First-principles data

Q: What does MACE-MPA-0 (machine-learned potential) give for titanium nitride (TiN) in Pm-3m?
A: The formation energy per atom is -0.9 eV atom⁻¹.
Measurements on TiN (fcc, Fm-3m) find a formation enthalpy of -338 kJ/mol, or -1.752 eV/atom.

Task: estimate the GGA-PBEsol result for K2In3 intermetallic in I4/mmm.
Answer: formation energy per atom -0.1 eV atom⁻¹

Q: What does OFR2 give for Zr2Pb intermetallic in I4/mcm?
A: The formation energy per atom is -0.2 eV atom⁻¹.

Q: What does GGA-PBEsol give for tantalum rhenium selenide (Ta4ReSe10) in Cm (remark: doubtful: it includes the strain energy of another functional's geometry)?
A: The formation energy per atom is -0.8 eV atom⁻¹.

Q: What does HSE give for NaCdPS4 in I-4?
A: The formation energy per atom is -0.7 eV atom⁻¹.

Q: What does HSE give for uranium oxide (U3O8) in P-31m (remark: doubtful: it includes the strain energy of another functional's geometry)?
A: The formation energy per atom is -3.1 eV atom⁻¹.
Measurements on U3O8 (Amm2) find a formation enthalpy of -3571 kJ/mol (298 K).

Task: estimate the WC result for Y3PdZn2 intermetallic in P4/mmm (remark: doubtful: it includes the strain energy of another functional's geometry).
Answer: formation energy per atom -0.5 eV atom⁻¹

Q: What does vdW-DF-cx give for FePt intermetallic in Pm-3m (remark: not the ground state)?
A: The formation energy per atom is 0.0 eV atom⁻¹.
When FePt (P4/mmm) is measured, the formation enthalpy is -46 kJ/mol, or -0.2384 eV/atom (high-temperature direct synthesis calorimetry).

Q: What does MS2 give for calcium hafnium nitride (CaHfN2) in P4/nmm?
A: The formation energy per atom is -1.4 eV atom⁻¹.

Task: estimate the GGA-PBEsol result for As2Ca4ClI in R3m (R3m atomic arrangement with 10% mixed pairs).
Answer: formation energy per atom -1.3 eV atom⁻¹

Q: What does HSE give for strontium lithium selenide (SrLi2Se2) in C2/c (remark: doubtful: it includes the strain energy of another functional's geometry)?
A: The formation energy per atom is -1.6 eV atom⁻¹.

Q: What does rMS-RPBEl give for La3Mg4Sc intermetallic in P4/mmm (remark: doubtful: it includes the strain energy of another functional's geometry)?
A: The formation energy per atom is -0.1 eV atom⁻¹.